Simulation summary

According to GFN1-xTB (tight binding), ordered Ga0.5Al0.5P (P3m1) (uniaxial strain ε = -1.6% along [0001]) has an elastic strain energy of 2.341 meV per atom and a uniaxial stress (tension positive) of -2.037 GPa.
According to PBE, SnCSi (Pm) has a mean C-site bond distance (CN = 4) of 1.899 angstrom.
At the PBE level, W2HfN3 (P2/m) (under 10 GPa) shows a DOS within ~0.4 eV of EF of 0.519 states/eV per atom.
According to PBEsol, Cr2MnO4 (C2/m) has a hole effective mass (harmonic mean over directions) of 1.052 m0 and a maximum site-projected spin moment of 4.163 μ_B.
According to LDA, Rb (Im-3m) has a mean atomic volume of 77.8 Å³ per atom. Experimentally, it has a volume of 88.56 Å³/atom (90 K, diffraction).
At the optB86b-vdW level, Ni2Pt (Immm) shows a calculated Eg of 0.00 eV.
According to PBEsol, AlGaZnO4 (Imma) ((001) in-plane biaxial strain of +1.2%) (remark: doubtful) has a hole effective mass (harmonic mean over directions) of 1.524 m0.
According to SevenNet-l3i5 (machine-learned potential), Zn3SeTe2 (P-3m1) has a mean atomic volume of 22.5 Å³ per atom.
According to r²SCAN, ScInO3 (R32) (remark: doubtful: it includes the strain energy of another functional's geometry) has an enthalpy of formation of -2.84 eV/atom.
According to optB88-vdW, SnPbSTe (P4/mmm) (under 2 GPa) has a mean atomic volume of 30.2 Å³ per atom.
At the PET-OMat-S (machine-learned potential) level, NiAs-type NiTe (uniaxial strain ε = -3% along [0001]) shows a mean atomic volume of 18.2 Å³ per atom. In experiments on unstrained NiTe (P63/mmc), the volume is 18.15 Å³/atom (diffraction).
According to PBEsol, AlGa2PAs2 (P3m1) has a mean atomic volume of 21.9 Å³ per atom.
According to PBEsol, Cd2AsCl (P-6m2) has a mean atomic volume of 23.4 Å³ per atom.
At the PET-OMat-S (machine-learned potential) level, an atomically thin sheet of Cs2Se shows a mean in-plane stiffness (2D Young's modulus) of 10.09 N/m.
At the PET-MAD-S 1.6 (machine-learned potential) level, Cu5ZnP2BiAs (Amm2) shows an enthalpy of formation of 0.15 eV/atom.
According to LDA, CuPt-ordered In2PAs (R3m) (at 1 GPa) has a mean atomic volume of 26.1 Å³ per atom.